Within HSE06, the (100) surface of Rb2AgBiCl6 (I4/m) (7.3 Å film) is found to have a computed bandgap energy of 4.04 eV.
The (010) surface of Sc3InGaN5 (Imm2) (4.5 Å film) was studied in HSE06, where its computed bandgap energy equals 2.27 eV.
Within GGA-PBEsol, a (110)-oriented surface of Fe-Ir-Ni compound FeIr₂Ni₈ (C2/m) (10.3 Å film) is found to have a computed bandgap energy of 0.00 eV.
Within HSE06+D3, a two-dimensional crystal of Te₂As₂S (R-3m) (2 layers) is found to have a computed bandgap energy of 1.22 eV.
A (110)-oriented surface of Ni-Zn-Al compound Ni₃ZnAl₂ (P4/mmm) (4.1 Å film) was studied in HSE06, where its computed bandgap energy equals 0.00 eV.
Within HSE06, the (110) surface of ScHfN2 (P4/mmm) (6.7 Å film) is found to have a computed bandgap energy of 0.00 eV.
the cobalt titanium rhodium selenide CoTiRhSe₄ (Cm) was studied in HSE06, where its computed bandgap energy equals 0.49 eV.
the iridium silicide Ir₃Si₂ (P-3m1) was studied in HSE06, where its computed bandgap energy equals 0.00 eV.
Within r²SCAN+rVV10, a (001)-oriented surface of cobalt silver selenide Co₄AgSe₈ (F-43m) (5.0 Å film) is found to have a computed bandgap energy of 0.00 eV.
Within HISS, Hf (Im-3m) is found to have a computed bandgap energy of 0.00 eV. Measurements on Hf (P63/mmc) find a band gap of 0 eV (a metal, no gap).
The (100) surface of RbLiCl2 (Cmcm) (4.1 Å film) was studied in HSE06, where its computed bandgap energy equals 5.90 eV.
Within GGA-PBEsol, SnSi₃CGe₃ (R3m) is found to have a computed bandgap energy of 0.00 eV.
Within OFR2, the Ag-Pb compound AgPb₄ (Ccce) is found to have a computed bandgap energy of 0.00 eV.
Within HSE06, a (100)-oriented surface of Co-Pt compound CoPt₂ (I4/mmm) (4.0 Å film) is found to have a computed bandgap energy of 0.00 eV.
the Ti-Ni-Cu-Al compound TiNiCuAl (F-43m) was studied in HSE06, where its computed bandgap energy equals 0.00 eV.
A (10-10)-oriented surface of Zr-Pd-Au-Zn compound Zr₃PdAu₂Zn₃ (P-62m) (19.3 Å film) was studied in HSE06, where its computed bandgap energy equals 0.00 eV.
HfVGe (P4/nmm) was studied in vdW-DF3-opt1, where its computed bandgap energy equals 0.00 eV.
Within N12, a (11-20)-oriented surface of Co-Ni-Cu compound CoNiCu₂ (P3m1) (7.4 Å film) is found to have a computed bandgap energy of 0.00 eV.
CaAg₂GeSi (I4mm) was studied in LDA, where its computed bandgap energy equals 0.00 eV.
Within rev-vdW-DF2, a two-dimensional crystal of scandium tantalum sulfide ScTaS₄ (P2/m) (2 layers) (remark: doubtful: the gap is so narrow that the bands may be crossed or inverted) is found to have a computed bandgap energy of 0.06 eV.
The (010) surface of PbSnSTe (Cm) (10.7 Å film) was studied in GGA-PBEsol, where its computed bandgap energy equals 0.42 eV.
the lead tin selenide PbSnSe₂ (R-3m) was studied in HISS, where its computed bandgap energy equals 0.29 eV.
Within r²SCAN, a (010)-oriented surface of Au-Ag-Ga compound Au₂Ag₇Ga₂ (C2/m) (4.0 Å film) is found to have a computed bandgap energy of 0.00 eV.
A (110)-oriented surface of Sc-Au-Ag compound ScAuAg (P4/mmm) (9.9 Å film) was studied in HSE12s, where its computed bandgap energy equals 0.00 eV.
Within r²SCAN, MgGa₂SiN₄(100) surface (I-42m) (9.1 Å film) is found to have a computed bandgap energy of 0.37 eV.
A (11-20)-oriented surface of lead manganese oxide PbMn₂O₆ (P-31m) (4.9 Å film) was studied in LDA (remark: not the ground state), where its computed bandgap energy equals 0.00 eV.
A (010)-oriented surface of Ti-Au-Al compound Ti₃AuAl₂ (Cmmm) (5.9 Å film) was studied in HSE06, where its computed bandgap energy equals 0.00 eV.
A (001)-oriented slab of barium magnesium sulfide BaMgS₂ (about 9 Å thick (on the ordered crystal's own axes), with Ca for the outermost Ba) was studied in GGA-PBEsol, where its computed bandgap energy equals 2.15 eV.
Within r²SCAN, the (010) surface of Ga6P2As3Sb (Cm) (6.0 Å film) is found to have a computed bandgap energy of 0.93 eV.
Within HSE03, the Ni-In-Sn compound Ni₅In₂Sn (Cmmm) is found to have a computed bandgap energy of 0.00 eV.
Within LDA, Ti3MoCo2SiGe2 (Pm) is found to have a computed bandgap energy of 0.00 eV.
Within HSE06, the (110) surface of W2MoGe3Si3 (I4mm) (9.2 Å film) is found to have a computed bandgap energy of 0.00 eV.